Calculated properties

Formula & Space group & Case & Theory & Remark & Result & expt. \\
\hline
Nb4Mo2AlBi & Pmmm & (100) surface & r2SCAN & - & surface energy 2.0 J/m² & - \\
Rb3Al2(NO2)F10 & Pmm2 & - & HSE06 & - & theoretical least direct gap 3.78 eV & - \\
Cd$_4$TeSe$_3$ & #115 & - & r²SCAN+rVV10 & - & net magnetic moment 0.0 μB per atom & - \\
Tl8PbInTe6 & I4/m & - & r²SCAN+rVV10 & - & density 8.90 g/cm³; cohesive energy 2.84 eV/atom; states at Fermi level 0.205 per eV per atom & - \\
FeB$_7$ & #44 & - & r2SCAN & - & volume 8 Å³ per atom & - \\
Cu2CoSbO5 & P21/c & - & r²SCAN+U+rVV10 & the magnetic order is undecided & largest atomic moment 2.52 μB; magnetisation 0.22 T; lead of parallel spins over the best other order -17 meV per magnetic atom & - \\
ScNi$_2$ & #227 & - & r2SCAN & - & bulk modulus 156 GPa & - \\
zinc orthosilicate (Zn$_2$SiO$_4$) & #14 & - & the learned potential PET-MAD, at its own relaxed structure and not DFT's & - & volume in a learned potential, at its own relaxed structure 12.24 Å³ per atom; formation energy in a learned potential, at its own relaxed structures -2.229 eV per atom; energy above rivals in a learned potential, at its own relaxed structures 48 meV per atom & Zn2SiO4 (R-3): volume = 12.42 Å³/atom (diffraction), formation enthalpy = -1643.1 kJ/mol (298 K) \\